BaAsP2 (space group P-1) by TASK → calculated min. direct gap 1.512 eV
Co2IrAl4 (space group R-3m) by WC (remark: doubtful: it includes the strain energy of another functional's geometry) → enthalpy of formation -0.58 eV per atom
Rh3Co13 (space group Cmm2), ε_biax = +2% in the (010) plane by SevenNet-0 (machine-learned potential) → energy relative to the unstrained structure 9.526 meV/atom, mean in-plane stress σ∥ (positive = tensile) 6.472 GPa
WAlO4 (space group C2/m), ε_biax = -1.2% in the (001) plane by HSE06 → volume per atom 9.7 Å3/atom [experiment: unstrained WAlO4 (C2/m): volume = 9.78 Å³/atom (diffraction)]